First-principles data

Calculations on a two-dimensional (2D) nanosheet of WS2 (uniaxial Δa/a0 = +0.5%, with a the shortest lattice vector) with DFT (r2SCAN) (remark: without LO-TO splitting) yield a highest Γ-point phonon frequency of 435 cm^-1. Calculations on wurtzite CuCl in P63mc (-0.5% biaxial strain in the (0001) plane) with SevenNet-l3i5 (machine-learned potential) (remark: without LO-TO splitting) yield a highest Γ-point phonon frequency of 237 cm^-1. In the lab, unstrained CuCl (F-43m) shows a highest zone-centre phonon of 173 cm⁻¹ (single crystal, 80 K, Raman). Calculations on cubic WC in F-43m, no. 216 with PET-OMAD-S (machine-learned potential) (remark: without LO-TO splitting) yield a highest Γ-point phonon frequency of 602 cm^-1. Calculations on a two-dimensional (2D) nanosheet of CdTiCl6 (isotropic in-plane strain of +0.8%) with DFT-PBEsol (remark: without LO-TO splitting) yield a highest Γ-point phonon frequency of 373 cm^-1. Calculations on hcp Mg in P63/mmc (+2% biaxial strain in the (0001) plane) with DFT-PBE (remark: without LO-TO splitting) yield a highest Γ-point phonon frequency of 261 cm^-1. Experiment gives unstrained Mg (hcp, P63/mmc) a highest zone-centre phonon of 7.23 THz, or 241 cm⁻¹ (290 K, Γ3+ mode, from force-constant fit to measured phonon data). Calculations on a sheet of HfSe2 with PET-OMAD-S (machine-learned potential) (remark: without LO-TO splitting) yield a highest Γ-point phonon frequency of 219 cm^-1. With rev-vdW-DF2, we obtain for orthorhombic SiSe2 in Ibam, no. 72 (+0.75% (001) biaxial strain) (remark: without LO-TO splitting) a highest Γ-point phonon frequency of 484 cm^-1. Experiment gives unstrained SiSe2 (bulk chain structure of edge-sharing tetrahedra, Ibam) a highest zone-centre phonon of 515 cm⁻¹ (Raman). Calculations on wurtzite InP in P63mc with DFT-PBE (remark: without LO-TO splitting) yield a highest Γ-point phonon frequency of 314 cm^-1. Measurements on InP (zinc blende, F-43m) find a highest zone-centre phonon of 305 cm⁻¹ (single crystal, 300 K, Raman scattering). With AM05, we obtain for orthorhombic AgCu2Br3 in Cmcm, no. 63 (remark: doubtful: it relaxed to a cell whose proportions differ from the given one's by over 8%; without LO-TO splitting) a highest Γ-point phonon frequency of 245 cm^-1. With DFT-PBE, we obtain for tetragonal ordered Cd0.5Hg0.5Te in P-4m2, no. 115 (remark: without LO-TO splitting) a highest Γ-point phonon frequency of 148 cm^-1. Calculations on tetragonal ordered Mg0.5Cd0.25Zn0.25O in P4/mmm, no. 123 (+3% biaxial (001) strain at constant perpendicular cell length) with DFT-PBEsol (remark: without LO-TO splitting) yield a highest Γ-point phonon frequency of 545 cm^-1. Calculations on trigonal PbSi2CGe2 in P3m1, no. 156 with DFT-PBE (remark: without LO-TO splitting) yield a highest Γ-point phonon frequency of 712 cm^-1. Calculations on rhombohedral ordered Ga0.5Al1.5O3 in R3, no. 146 (+1.5% (0001) biaxial strain) with DFT (LDA) (remark: without LO-TO splitting) yield a highest Γ-point phonon frequency of 715 cm^-1. With DFT-PBEsol, we obtain for CuInC2O6 in R-3 (remark: without LO-TO splitting) a highest Γ-point phonon frequency of 1371 cm^-1. With PET-OMat-S (machine-learned potential), we obtain for tetragonal In2AlSb3 in I-4m2, no. 119 (+0.5% (001) biaxial strain) (remark: without LO-TO splitting) a highest Γ-point phonon frequency of 290 cm^-1. With GFN1-xTB (tight binding), we obtain for trigonal SnC5Si2 in P3m1, no. 156 (remark: without LO-TO splitting) a highest Γ-point phonon frequency of 1037 cm^-1. With DFT (LDA), we obtain for LuTaO4 in P-4m2 (remark: without LO-TO splitting) a highest Γ-point phonon frequency of 691 cm^-1. With DFT-PBEsol, we obtain for cubic RbCdF3 in Pm-3m, no. 221 (keeping the KCdF3 lattice) (remark: without LO-TO splitting) a highest Γ-point phonon frequency of 436 cm^-1. Calculations on Nb3Co3GeSi2 in P-6 with SevenNet-l3i5 (machine-learned potential) (remark: without LO-TO splitting) yield a highest Γ-point phonon frequency of 429 cm^-1. With SevenNet-l3i5 (machine-learned potential), we obtain for AuBiO2 in P4mm (remark: doubtful: it relaxed to a cell whose proportions differ from the given one's by over 8%; without LO-TO splitting) a highest Γ-point phonon frequency of 394 cm^-1. With DFT-PBEsol, we obtain for a two-dimensional (2D) nanosheet of HfSTe (isotropic in-plane strain of -1.2%) (remark: without LO-TO splitting) a highest Γ-point phonon frequency of 303 cm^-1. Calculations on trigonal Hf2N2S in P-3m1, no. 164 with PET-OMAD-S+D3(BJ) (machine-learned potential) (remark: without LO-TO splitting) yield a highest Γ-point phonon frequency of 635 cm^-1. Calculations on hexagonal ordered W0.5Mo0.5S2 in P-6m2, no. 187 (+1.5% (0001) biaxial strain) with PBE+D3(BJ) (remark: without LO-TO splitting) yield a highest Γ-point phonon frequency of 460 cm^-1. Calculations on ZnGeN2 in P3m1 (on the lattice of ZnSiN2) with DFT-PBE (remark: without LO-TO splitting) yield a highest Γ-point phonon frequency of 837 cm^-1. Experiment gives unstrained ZnGeN2 (Pna21) a highest zone-centre phonon of 785.9 cm⁻¹ (single crystal, polarized micro-Raman).